First-principles data

r2SCANh gives SnGeO4 [P21/c] a volume per atom of 11 A^3/atom. r²SCAN gives Al₂Ba₃Si₂ [Immm] a volume per atom of 32 A^3/atom. Experimentally, it has a volume of 29.86 Å³/atom (diffraction). r²SCAN predicts that AuCu₈ [I4/mmm] has a volume per atom of 12 A^3/atom. r²SCAN gives the (001) surface plane of Al₆IrPr [P4/mmm] a surface energy σ of 1.4 J/m2. r2SCAN+rVV10 gives BiSnZnSb [R3m] a volume per atom of 32 A^3/atom. r²SCAN gives a nickel interstitial (Niᵢ) in Sc₄As₃Te [Cmmm] an E_bind (single Ni interstitial) of -0.26 eV, a change in cell volume induced by one extra nickel atom of 10.0 Å^3 and a change in the cell's net magnetic moment due to a single nickel interstitial of 0.00 μ_B. r2SCAN+rVV10 predicts that the (010) surface plane of Ag₂GeTeSe₂ [Imm2] has a surface energy σ of 0.3 J/m2. r²SCAN predicts that the (1̄11) surface plane of Ba₈Sr₇MoO₃₂ [P1] has a surface energy σ of 0.5 J/m2. r²SCAN predicts that IrCa₃O₆ [R3̄] has an E_f of -2.4 eV per atom. r²SCAN predicts that PtOsTa₆ [Pm3̄] has a D_calc of 17.88 g/cm^3, a signed distance to the hull of all other phases (positive above) of -24 meV atom⁻¹, a cohesive energy per atom of 8.13 eV per atom and a density of states at the Fermi level of 0.36 per eV per atom. r²SCAN gives the (101) surface plane of Ni₄W [I4/m] (NM calculation) a surface energy σ of 3.1 J/m2. r2SCAN+U predicts that VTi₂O₄ [P4₃22] has a volume per atom of 11 A^3/atom.